DFT-r2SCAN run on LuOs3B2 (P6/mmm) finished: V/N = 13.1 Å³ per atom; vs experimental value: volume 13.16 Å³/atom (diffraction)
an optimally tuned hybrid (PBE-based) run on trigonal beryllium carbonate (P3_121, #152) finished: theoretical optimally tuned hybrid-functional separation between the lowest direct gap and the fundamental gap = 0.15 eV, short-range HFX fraction αSR (tuned) = 37.5 %, spread Ω of the Wannier function used in the optimal tuning = 2.00 Å²
DFT-r2SCAN run on trigonal KCo3O6 (P-31m, #162) finished: largest atomic magnetic moment = 0.80 μ_B, saturation magnetization = 0.00 T, FM stabilisation energy against the most favourable competing order = -24 meV per magnetic atom
DFT-HSE06 run on trigonal ScBeCF (P-3m1, #164) finished: theoretical minimum direct band gap = 3.12 eV